With PET-OMat-S (machine-learned potential), we obtain for trigonal Zn2HgMgS4 (P3m1) a formation energy per atom of -0.8 eV per atom.
Calculations on trigonal ZrHfGeO6 (P3m1) with vdW-DF-cx (remark: doubtful: it includes the strain energy of another functional's geometry) yield a formation energy per atom of -2.8 eV per atom.
With DFT (PBE), we obtain for Sr2TiOsS6 (I4/m) a formation energy per atom of -1.1 eV per atom.
With SCAN, we obtain for orthorhombic TaBiBa2O6 (Amm2) (initial space group Amm2) (remark: doubtful: it includes the strain energy of another functional's geometry) a formation energy per atom of -2.7 eV per atom.
With DFT (PBE), we obtain for Ga3V3N8 (P-6) a formation energy per atom of -0.5 eV per atom.
With DFT (PBE), we obtain for orthorhombic TiTa2Si6 (C222) a formation energy per atom of -0.5 eV per atom.
With PET-MAD-S 1.6 (machine-learned potential), we obtain for ScB2N3 (Cmcm) (remark: doubtful: it includes the strain energy of another functional's geometry) a formation energy per atom of -1.0 eV per atom.
With DFT (PBEsol), we obtain for cubic Ti2Ni (Fm-3m) a formation energy per atom of 0.1 eV per atom. In the lab, Ti2Ni (Fd-3m) shows a formation enthalpy of -75.9 kJ/mol (solution calorimetry in liquid Al).
Calculations on orthorhombic NbTaSrLi2O7 (Cmmm) with DFT (PBE) yield a formation energy per atom of -2.8 eV per atom.
With DFT (PBE), we obtain for Cr4Sn2CN (P-3m1) (remark: doubtful: it includes the strain energy of another functional's geometry) a formation energy per atom of 0.0 eV per atom.
Calculations on cubic Li5AsO (F-43m) with DFT (PBEsol) yield a formation energy per atom of -0.9 eV per atom.
With PET-OMAD-S (machine-learned potential), we obtain for cubic NbP (Fm-3m) a formation energy per atom of -0.7 eV per atom.
With DFT (PBE), we obtain for tetragonal TiAl2CaO6 (I-42m) a formation energy per atom of -2.8 eV per atom.
With SevenNet-l3i5 (machine-learned potential), we obtain for cubic perovskite NbBaO3 a formation energy per atom of -2.8 eV per atom.
Calculations on rhombohedral AlBNAs (R3m) with revPBE+D3(BJ) (remark: doubtful: it includes the strain energy of another functional's geometry) yield a formation energy per atom of -0.6 eV per atom.
Calculations on orthorhombic BaGe (Cmcm) with DFT (r2SCAN) (remark: doubtful: it includes the strain energy of another functional's geometry) yield a formation energy per atom of -0.7 eV per atom.